formula  symmetry  case  lab value  method  remark  result
CdSiO3  C2/m  -  CdSiO3 (P21/c): volume 12.62 Å³/atom (293 K, diffraction)  PBEsol  -  volume per atom 9.9 Å^3/atom
Si2CGe  R3m  (11-20) surface, 5.0 Å film  -  PBEsol  -  WF 4.88 eV
Hf4TiN5  I4/mmm  -  -  r2SCAN  -  N(E) within ~0.2 eV of EF 0.344 states/eV per atom
Au2CuSn3  P-31m  gold-site gallium (Ga(Au)) (site 1 of 3), 12.5% Ga  -  PBE  -  a 7.578 Å; c 5.411 Å; doped-site bond distance d_avg, averaged over the 8 nearest neighbours 2.832 Å; lattice volume change on a per-atom basis 0.535 %
ordered PtSi0.25Ge0.75  Pm  -  -  PBEsol  -  E_f -0.56 eV per atom
KRbSn2O3  R-3m  -  -  MACE-MPA-0 (machine-learned potential)  -  single-crystal elastic constant C44 9.78 GPa; highest Γ-point phonon frequency of the simulation cell 590.4 1/cm; Poisson's ratio νH in the Hill approximation 0.195; longitudinal sound velocity vl (polycrystalline) 3.269 km/s; shear sound speed (polycrystalline) 2.012 km/s; Debye temperature from elastic constants 227.5 K
CoNiCu  P3m1  -  -  MACE-MPA-0 (machine-learned potential)  without LO-TO splitting  highest-frequency Γ mode without LO–TO splitting 245 1/cm
NiRu  R-3m  (11-20) slab, 6.6 Å film  -  PBE  -  N(E) within ~0.2 eV of EF 1.806 states/eV per atom
ordered Hf0.5Zr0.5Se1.5Te0.5  P21/m  nanosheet, 2 layers  -  PBE+D3(BJ)  -  cleavage energy Ecl 0.46 J/m2
ordered SnSe0.5S1.5  -  nanosheet  -  HSE06  -  calculated widest band gap in the vicinity of the Fermi level 1.976 eV; calculated highest occupied to lowest unoccupied eigenvalue gap 1.976 eV
Li4CaMgSi2  R3m  (11-20) surface, 6.7 Å film  -  PBE  -  electron affinity 3.35 eV
In2CS  P3m1  (11-20) slab, 7.6 Å film  -  PBEsol  -  electron affinity 4.47 eV
Sb2Se3  Pnma  -  formation enthalpy -30.5 kcal/mol (298 K, high-temperature calorimetry)  PET-OMat-S (machine-learned potential)  doubtful: it includes the strain energy of another functional's geometry  E_f -0.24 eV per atom
CuAlSnO4  Imma  -  -  PBE  -  a 5.842 Å; b-axis length 6.352 Å; c 8.661 Å
ordered Sn0.75Ge0.25O2  I-42m  -  -  revPBE  -  E_f -1.34 eV per atom
W4Se5Te3  P3m1  -  -  optB88-vdW  -  calculated widest band gap in the vicinity of the Fermi level 0.372 eV; calculated highest occupied to lowest unoccupied eigenvalue gap 0.372 eV
TiSnS3Se  P3m1  tin-site antimony (Sb(Sn)), 1 in 4  -  PET-OMAD-S+D3(BJ) (machine-learned potential)  -  substitution energy E_sub 0.88 eV
TiTaSi2  Immm  -  -  WC  -  N(E) within ~0.2 eV of EF 0.482 states/eV per atom; average electron speed at the Fermi level 5.414 10⁵ m/s
ordered AlP0.5As0.5  Cm  aluminum-site tin (Sn(Al)) (site 2 of 6), 1 in 18  -  r2SCAN  -  a 13.10 Å; b-axis length 3.953 Å; c 11.19 Å; doped-site bond distance d_avg, averaged over the 4 nearest neighbours 2.571 Å; lattice volume change on a per-atom basis 0.978 %
WGeSi  -  thin film exposing the (110) face, about 9 Å thick, with Ta for the outermost Ge  -  LDA  doubtful: the k-mesh, or the interpolation on it, may be too coarse  N(E) within ~0.2 eV of EF 0.618 states/eV per atom
FeSi-type RuSi  P213  (001) slab, 9.4 Å film  -  AM05  -  WF 4.59 eV
Ag  C2/m  platinum at a substitutional site (Pt(Ag)), 3.7% Pt  -  PBE  doubtful: the k-mesh, or the interpolation on it, may be too coarse  N(E) within ~0.4 eV of EF 0.270 states/eV per atom
ZnGeO3  C2/m  -  -  MACE-MPA-0 (machine-learned potential)  -  volume per atom 11.1 Å^3/atom
Mg2ZnO3  Immm  neutral vacancy on the zinc sublattice (V(Zn)), under +1.5% of biaxial strain in the (001) plane ({110} on the underlying cubic axes), 30-atom cell  -  RPBE  -  cell spin magnetic moment 1.995 μB; maximum spin magnetic moment on a single atom 0.117 μB
TiTaNb2N4  P3m1  -  -  r2SCAN  -  N(E) within ~0.4 eV of EF 0.367 states/eV per atom
ordered Mg0.5Zn0.5O  R3m  (11-20) slab, 8.1 Å film  -  PET-OMat-S+D3(BJ) (machine-learned potential)  -  specific surface energy 1.45 J/m2
KBrF6  R-3  (11-20) surface, 7.6 Å film  -  PBEsol  -  specific surface energy 0.04 J/m2
W2MoN3  Cm  -  -  PBE  -  B0 360 GPa
LiAlO2  P41212  lithium-site sodium (Na(Li)), 1 in 8  -  HSE06@PBE  -  calculated widest band gap in the vicinity of the Fermi level 6.255 eV; calculated highest occupied to lowest unoccupied eigenvalue gap 6.255 eV
TiSnS2Se2  P3m1  Cl substituting for S (next to 3 Sn), 1 in 8  -  LDA  doubtful  cell spin magnetic moment 0.006 μB; maximum spin magnetic moment on a single atom 0.001 μB
RbF  Fm-3m  (001) slab, 5.5 Å film  -  LAK  doubtful: it includes the strain energy of another functional's geometry  specific surface energy 0.21 J/m2
ordered Sc0.75In0.25N  P4/mmm  (110) slab, 11.4 Å film  -  HSE06+D3(BJ)-ATM  -  electron affinity 2.47 eV